Calculated properties

Within PET-MAD-S 1.6 (machine-learned potential), tetragonal Ba3Sn2 in P4_32_12 ([001] axis strained uniaxially by -0.5%) is found to have a volume of 39.5 Å³/atom.
Within GFN1-xTB (tight binding), tetragonal SiGe in I-4m2 is found to have a volume of 17.9 Å³/atom.
Within revTPSS, orthorhombic MnFe7B4 in Cmm2 is found to have a volume of 8.8 Å³/atom.
Within PBEsol, MnFeCoNi in Pmm2 (+0.8% biaxial strain in the (001) plane) is found to have a volume of 10.5 Å³/atom.
Within PBE, hexagonal PbHCl in P6_3/mmc is found to have a volume of 20.7 Å³/atom.
triclinic Na2LiNi3O6 in P-1 was studied in PBEsol, where its volume equals 9.3 Å³/atom.
Within SevenNet-l3i5 (machine-learned potential), ZrCuP in P-62m is found to have a volume of 15.2 Å³/atom.
TiMoN2 in P-6m2 was studied in CHGNet 0.3.0 (machine-learned potential), where its volume equals 10.0 Å³/atom.
Within AM05, rutile tin dioxide in P4_2/mnm is found to have a volume of 12.2 Å³/atom. Experimentally, SnO2 (P42/mnm) has a volume of 11.91 Å³/atom (diffraction).
Within PBEsol, tetragonal GeZr4O10 in I4/mmm (pressure: 12 GPa) is found to have a volume of 10.1 Å³/atom.
Within PET-OMat-S (machine-learned potential), rhombohedral CsGeCl3 (cesium germanium chloride) in R3m is found to have a volume of 34.1 Å³/atom.
Within PBE, orthorhombic ZrTi3O8 in C222 (+3% equibiaxial strain in (010)) is found to have a volume of 12.7 Å³/atom.
Within PET-OMAD-S (machine-learned potential), tetragonal Pb2ZrTiO6 (PZT 50/50) in I4mm is found to have a volume of 13.3 Å³/atom.
Within PET-MAD-S 1.6 (machine-learned potential), trigonal Re2Cr in P-3m1 (-1.2% equibiaxial strain in (10-10)) is found to have a volume of 13.7 Å³/atom.
Within optB88-vdW, monoclinic indium monoselenide is found to have a volume of 28.0 Å³/atom.
Within r²SCAN, cubic perovskite rubidium magnesium fluoride is found to have a volume of 13.3 Å³/atom.
SrSn3Te4 in Pm-3m was studied in SevenNet-0 (machine-learned potential), where its volume equals 35.3 Å³/atom.
Within PET-MAD-S 1.6 (machine-learned potential), trigonal Sn3SiGe4 in P3m1 ([0001] axis strained uniaxially by +1%) is found to have a volume of 27.2 Å³/atom.
trigonal TiTaNb4N6 in P3m1 was studied in PBE, where its volume equals 10.8 Å³/atom.
Within PBEsol, cubic Ta (tantalum) in Im-3m is found to have a volume of 17.7 Å³/atom. In the lab, Ta (Im-3m) shows a volume of 18.06 Å³/atom (diffraction).
rhombohedral CdRuPBi in R3m was studied in PBE, where its volume equals 22.1 Å³/atom.
Within LDA, hexagonal InGaTe2 in P-6m2 is found to have a volume of 30.8 Å³/atom.
DyTiFe5Co6 in Imm2 was studied in PBE, where its volume equals 12.7 Å³/atom.
cubic MgCNi3 in Pm-3m was studied in r²SCAN, where its volume equals 10.8 Å³/atom.